DFT results

Formula & Symmetry & experiment & Functional & Remark & Result \\
\hline
defect chalcopyrite ZnIn$_{2}$Te$_{4}$ & - & - & HSE06+D3 & - & bulk modulus in HSE06 34 GPa; shear modulus in HSE06 20 GPa; Young's modulus in HSE06 49 GPa; mean sound speed 2.011 km/s; shear modulus of the softest plane and direction 11.2 GPa \\
Ruddlesden-Popper Sr3Fe2O6 & I4/mmm & - & HSE06 & - & bulk modulus in HSE06 120 GPa; shear modulus in HSE06 59 GPa; Young's modulus in HSE06 153 GPa \\
ZrGe$_{2}$ & Cmcm, no. 63 & - & HSE06 & - & bulk modulus in HSE06 120 GPa; shear modulus in HSE06 83 GPa; Young's modulus in HSE06 202 GPa \\
Ag2CuSbS4 & I-4 & - & HSE06 & - & bulk modulus in HSE06 55 GPa; shear modulus in HSE06 18 GPa; Young's modulus in HSE06 47.7 GPa \\
InGaSeS & P-3m1 & - & HSE06+D3 & relaxed again to a c axis 11% shorter than its try's & bulk modulus in HSE06 36 GPa; shear modulus in HSE06 21 GPa; Young's modulus 53.1 GPa \\
ilmenite-type ZnTiO$_{3}$ & R$\bar{3}$, no. 148 & - & HSE06 & - & bulk modulus in HSE06 191.6 GPa; shear modulus in HSE06 60 GPa; Young's modulus in HSE06 163 GPa \\
Cu$_{2}$GaBO$_{4}$ & I$\bar{4}$, no. 82 & - & HSE06 & - & bulk modulus in HSE06 164 GPa; shear modulus in HSE06 38 GPa; Young's modulus in HSE06 106 GPa \\
Bi3ScO6 & R-3 & - & HSE06 & - & bulk modulus in HSE06 66.9 GPa; shear modulus in HSE06 37 GPa; Young's modulus in HSE06 93 GPa \\
ordered Cd$_{0.6}$Zn$_{0.4}$Te$_{0.2}$Se$_{0.8}$ & Imm2, no. 44 & - & HSE06+D3 & - & bulk modulus in HSE06 57 GPa; shear modulus in HSE06 19 GPa; Young's modulus in HSE06 52 GPa; mean sound speed 2.063 km/s; shear modulus of the softest plane and direction 11.0 GPa \\
BaMo$_{4}$Sb$_{2}$O$_{16}$ & C2/c, no. 15 & - & HSE06+D3 & - & bulk modulus in HSE06 29 GPa; shear modulus in HSE06 21 GPa; Young's modulus in HSE06 51 GPa \\
2H-AgAlO$_{2}$ & - & - & HSE06 & - & bulk modulus in HSE06 170.9 GPa; shear modulus in HSE06 63 GPa; Young's modulus in HSE06 167 GPa \\
antiperovskite Eu$_{3}$SnO & - & - & HSE06 & - & bulk modulus in HSE06 50 GPa; shear modulus in HSE06 40 GPa; Young's modulus in HSE06 95 GPa \\
zinc-blende ZnSe & F$\bar{4}$3m, no. 216 & bulk modulus 62.4 GPa, shear modulus 29.1 GPa, Young's modulus 71 GPa (polycrystal) & HSE06 & - & bulk modulus in HSE06 62 GPa; shear modulus in HSE06 29 GPa; Young's modulus in HSE06 76 GPa \\
La$_{2}$RhSi$_{3}$ & P6/mmm, no. 191 & - & HSE06 & - & bulk modulus in HSE06 102 GPa; shear modulus in HSE06 65 GPa; Young's modulus in HSE06 160 GPa \\
GaGeO$_{3}$ & P$\bar{3}$1m, no. 162 & - & HSE06 & - & bulk modulus in HSE06 137.9 GPa; shear modulus in HSE06 65 GPa; Young's modulus in HSE06 168 GPa \\
ZnAlPS & R3m, no. 160 & - & HSE06 & - & bulk modulus in HSE06 81.4 GPa; shear modulus in HSE06 43 GPa; Young's modulus in HSE06 109 GPa \\